Calculated properties

CuInO2 (P4mm), at 1.5 GPa by PBEsol => density of states within about 0.2 eV of the Fermi level 0.326 states/eV per atom, mean Fermi velocity 5.276 10⁵ m/s
rhombohedral GdAgS$_{2}$ (R3m, #160), (0001) in-plane biaxial strain of -3.6% by PBE => strain normal to the (0001) plane 5.083 %
WSTe, sheet, biaxial in-plane strain ε = -0.5% by r2SCAN (remark: doubtful) => ionization potential 4.44 eV
tetragonal KInSe$_{2}$ (I-42d, #122), (001) in-plane biaxial strain of +2% by PBEsol+D3(BJ) => hole mass (harmonic mean over directions) 0.566 m_e
orthorhombic HgS (Cmcm, #63) by vdW-DF2 => volume 26.5 Å³ per atom [experimental value: HgS (F-43m): volume 25.05 Å³/atom (diffraction)]
monoclinic GeSi$_{2}$O$_{6}$ (C2, #5), uniaxially strained by +2% along [001], zero transverse strain by PBEsol (remark: doubtful) => hole mass (harmonic mean over directions) 3.743 m_e
phenacite-type Ge$_{3}$N$_{4}$, (0001) in-plane biaxial strain of -1% by HSE06 => calculated smallest direct gap 3.448 eV
4H diamond (C) by TPSS => volume 5.7 Å³ per atom [experimental value: C (Fd-3m): volume 5.67 Å³/atom (diffraction)]
monoclinic KNaCrO$_{3}$ (C2/c, #15) by PBE+U => formation energy -2.06 eV per atom
orthorhombic Cd$_{2}$SnZnO$_{4}$ (Pmm2, #25) by LDA => mean electron effective mass 0.78 electron masses
trigonal AuGaTe$_{2}$ (P-3m1, #164) by PET-OMat-S (machine-learned potential) => volume 25.7 Å³ per atom
orthorhombic TaNb$_{3}$As$_{2}$Bi$_{2}$ (Pmm2, #25) by r2SCAN => lowest optical phonon at the zone centre (negative if imaginary) 46.53 cm⁻¹
orthorhombic NbBi$_{2}$O$_{6}$ (Pbca, #61) by PBEsol => formation energy -1.73 eV per atom
tetragonal Rb$_{3}$Ni$_{2}$F$_{7}$ (I4/mmm, #139) by PBE+U => lattice constant a 4.139 Å, lattice constant c 22.14 Å
rhombohedral IrAgCd$_{4}$Al$_{2}$ (R3m, #160), P = 15 GPa by PBEsol => volume 15.7 Å³ per atom
rhombohedral LiBiSn$_{2}$O$_{6}$ (R3, #146), P = 8 GPa by HSE06@PBE => calculated band gap 3.36 eV